Calculated properties

Compound & Space group & experiment & Theory & Result \\
\hline
half-Heusler YPtSb & - & - & DFT (LDA) & formation energy -1.3 eV per atom \\
VCo$_3$ & P6$_3$/mmc & VCo3 (P6/mmm): volume 11.21 Å³/atom (diffraction) & r2SCAN+D4 & V/N 11 Å³ per atom \\
CsCl-type YIr & - & - & DFT-r2SCAN & cohesive energy (E$_c$) 6.48 eV per atom \\
B20 CoSi & P2$_1$3 & bulk modulus 207 GPa & BLYP & incompressibility 162 GPa \\
Eu & Im$\bar{3}$m & Eu (phase not stated): Debye temperature 118 K (from elastic constants, value at 0 K) & revPBE+D3 & speed of sound for longitudinal waves 2.03 km/s; shear wave velocity 1.17 km/s; Debye temperature 104 K \\
orthorhombic PbBr$_2$ & - & formation enthalpy -278.7 kJ/mol (orthorhombic, 298 K) & RPBE & formation energy -1.0 eV per atom \\
cubic BaF$_2$ & - & shear modulus 25.1 GPa (fluorite), Young's modulus 65 GPa (cubic, polycrystal, 293 K), Poisson's ratio 0.309 (298 K, Hill average of single-crystal elastic constants), C11 91.99 GPa (single crystal, 298 K), C12 40 GPa (300 K) & SCAN & G (polycrystalline average) 25.0 GPa; polycrystalline elastic modulus E 66.2 GPa; isotropic Poisson's ratio 0.322; elastic tensor component C$_{11}$ 94.4 GPa; elastic tensor component C$_{12}$ 46.0 GPa; elastic tensor component C$_{13}$ 46.0 GPa \\
filled skutterudite LaRu$_4$P$_{12}$ & - & a = 8.06 Å (powder) & DFT (LDA) & cell parameter a 7.990 Å \\